At the HSE06 level, zinc(II) chloride (ZnCl2) in Pnma, no. 62 shows a calculated minimum direct energy gap of 5.23 eV. At the r2SCAN+rVV10 level, MgCdI4 in Cm, no. 8 shows a calculated E_gap of 2.85 eV. According to r2SCAN+rVV10, KC9 in R-3m has a crystal density of 1.96 g/cc, an energy above the convex hull of competing phases of 15 meV per atom, a cohesive energy of the solid of 7.06 eV per atom and an electronic density of states at the Fermi level N(E_F) of 0.26 per eV per atom. At the r²SCAN level, sodium sulfhydrate (NaHS) in P21/m, no. 11 shows a calculated minimum direct energy gap of 3.96 eV. According to r2SCAN+rVV10, Mg5TeO6(TeO3)2 in R3, no. 146 has an E_form of -2.10 eV per atom. According to HSEsol, TlCdBr3 in Pm-3m has a V/N of 31.4 Å^3/atom. In the lab, TlCdBr3 (Pnma) shows a volume of 29.86 Å³/atom (diffraction). At the HSE06 level, Li4SeO5 in C2/c, no. 15 shows a net magnetization of 0.00 μB per atom. According to r2SCAN linear response, CsRu2Se3 in Cmcm, no. 63 (transition: Néel) has a magnon velocity v_m calculated by the linear-response method of 151.9 km s⁻¹. At the r2SCAN+U level, MgFeMo2O8 in C2/c, no. 15 shows a calculated E_gap of 1.19 eV. According to HSE06, BaIn2Se4 in Cccm has a calculated E_gap of 2.80 eV. As measured, BaIn2Se4 (Fddd) has a band gap of 2.62 eV (single crystal, 11 K, optical energy gap). According to an optimally tuned hybrid (PBE-based), otavite (cadmium(II) carbonate) in R-3c, no. 167 has an optimally tuned α_SR of 31.7 % and a spread of the WF selected for tuning of 2.27 Å². At the r²SCAN level, θ-tantalum(III) nitride in P-6m2, no. 187 shows a crystal density of 15.03 g/cc, a cohesive energy of the solid of 7.71 eV per atom and an electronic density of states at the Fermi level N(E_F) of 0.027 per eV per atom. Measurements on TaN (hexagonal, P-62m) find a cohesive energy of 7.8 eV per atom (atomization enthalpy at 298 K, thermochemical cycle). Measurements on TaN (phase not stated) find a density of 13.7 g/cm³ (bulk). At the r²SCAN level, AgMn2FeSe4 in I-42m, no. 121 shows an E_form of -0.62 eV per atom. According to r2SCAN+rVV10, CdMn4Se5 in I-4, no. 82 has an E_form of -0.87 eV per atom. At the r²SCAN level, Li3Ir in Fm-3m shows an E_form of 0.07 eV per atom. According to r²SCAN, NaPbP2Se6 in R3 has a net magnetization of 0.00 μB per atom. According to r²SCAN, FeRhSi in Pnma, no. 62 has a calculated E_gap of 0.00 eV. At the r2SCAN+rVV10 level, PbU2O4Cl4 in C2/m shows a maximum local magnetic moment of 0.88 μB, a spontaneous magnetization of 0.00 T and an energetic preference for ferromagnetism over the lowest-lying alternative ordering of -13 meV per magnetic atom. According to r²SCAN, TaMoC in P21212 has an E_form of -0.43 eV per atom. According to r2SCAN+rVV10, TlLuOS in P-3m1 has a net magnetization of 0.00 μB per atom. At the r²SCAN level, CsMn2AsPo in I4mm, no. 107 shows a calculated E_gap of 1.16 eV. At the GGA-PBE level, titanite-type CaGe2O5 in C2/c, no. 15 shows a crystal density of 4.64 g/cc, an energy above the convex hull of competing phases of 6 meV per atom and a cohesive energy of the solid of 5.17 eV per atom. Experimentally, CaGe2O5 (phase not stated) has a density of 4.86 g/cm³. At the HSE06 level, Pb(SeO3)2 in P-3 shows a calculated minimum direct energy gap of 2.48 eV. At the r2SCAN+rVV10 level, Ca3Pu2Pb3 in P63/mcm, no. 193 shows a V/N of 31.4 Å^3/atom. At the r²SCAN level, NiFe2VO6 in P21, no. 4 shows a net magnetization of 0.00 μB per atom. According to r²SCAN, barium monouranate (BaUO4) in I41/a, no. 88 has a V/N of 15.7 Å^3/atom. According to HSEsol, Mg3TeSe2 in R3m has a net magnetization of 0.00 μB per atom. At the r²SCAN level, Ba3MnN3 in P63/m shows a net magnetization of 0.00 μB per atom. According to r2SCAN+rVV10, LiEuP in P63/mmc has an E_form of -1.18 eV per atom. At the r2SCAN+U level, MgMn3Fe8O16 in Pm shows a maximum local magnetic moment of 3.97 μB, a spontaneous magnetization of 0.57 T and an energetic preference for ferromagnetism over the lowest-lying alternative ordering of -190 meV per magnetic atom. At the r²SCAN level, EuBi2O4Cl in P4/mmm shows an E_form of -2.02 eV per atom. According to r²SCAN, NdRuSi in P4/nmm has an E_form of -0.83 eV per atom.